ordered W<sub>0.5</sub>Mo<sub>0.5</sub>N (space group P-3m1, #164), +1.6% biaxial strain in the (0001) plane / PET-OMat-S (machine-learned potential) / atomic volume 10.4 Å³ per atom
PtNiGeSi (space group P4mm, #99), +4.5% biaxial strain in the (010) plane / PBE / average DOS within approximately ±0.2 eV of the Fermi level 0.317 states/eV per atom / energy difference ΔE with respect to the unstrained lattice 22.04 meV/atom / mean in-plane stress (negative in compression) 5.596 GPa
TaSiC2 (space group P3m1) / PET-OMat-S (machine-learned potential) / atomic volume 12.4 Å³ per atom
GaAlNAs (space group Pmm2, #25) / AM05 / atomic volume 16.0 Å³ per atom
FeYAsS (space group P4/nmm), spins alternating (110) planes / PW91 (remark: doubtful: it includes the strain energy of another functional's geometry) / E − E<sub>FM</sub> (reference started ferromagnetic) -100.3 meV per Fe atom
ordered Hf<sub>0.5</sub>Zr<sub>0.5</sub>O<sub>2</sub> (space group R-3m, #166), at 6 GPa / r2SCAN / average electron effective mass 0.92 m₀
anatase-type tin dioxide / PBEsol / atomic volume 13.7 Å³ per atom [expt.: SnO2 (P42/mnm): volume = 11.92 Å³/atom (diffraction)]
marcasite FeS2 (space group Pnnm), -1% biaxial strain in the (001) plane / PET-OMAD-S (machine-learned potential) / energy difference ΔE with respect to the unstrained lattice 3.012 meV/atom / mean in-plane stress (negative in compression) -3.745 GPa
cubic indium phosphide (space group F-43m, #216) / SCAN / calculated min. direct gap 0.991 eV [expt.: band gap = 1.35 eV (sphalerite, at Γ)]
Bi<sub>3</sub>SbTe<sub>6</sub> (space group Pm, #6), +1.5% biaxial strain in the (001) plane / PBE+D3(BJ) / energy difference ΔE with respect to the unstrained lattice 2.890 meV/atom / mean in-plane stress (negative in compression) 0.919 GPa
SrLuAl<sub>4</sub>Ge<sub>4</sub> (space group P2/m, #10), +0.8% biaxial strain in the (001) plane / WC / average DOS within approximately ±0.2 eV of the Fermi level 0.216 states/eV per atom
antiperovskite lithium oxybromide / LDA (remark: without LO-TO splitting) / highest-frequency Γ mode without LO–TO splitting 509 cm-1
defect chalcopyrite CdIn2Se4 (space group I-4), +3.6% biaxial strain in the (100) plane / PBE / calculated min. direct gap 0.828 eV [expt.: unstrained CdIn2Se4 (β, I-4): smallest direct gap = 1.49 eV (absorption edge)]
HfZrP<sub>2</sub>Br<sub>2</sub>, 2D form / PBE (remark: doubtful) / valence band maximum below the vacuum level 6.62 eV
ordered Sc<sub>0.5</sub>In<sub>0.5</sub>N (space group P3m1, #156) / PET-MAD-S 1.6 (machine-learned potential) / C<sub>44</sub> 100.6 GPa / VRH Poisson's ratio 0.244 / v<sub>L</sub> (polycrystal) 7.388 km/s / transverse acoustic velocity v<sub>T</sub> in polycrystalline form 4.299 km/s / θ<sub>D</sub> from elastic constants 622.0 K
CrMoN<sub>2</sub> (space group Pmm2, #25) / PBE / average DOS within approximately ±0.2 eV of the Fermi level 0.655 states/eV per atom / Fermi velocity averaged over the Fermi surface 3.358 10⁵ m/s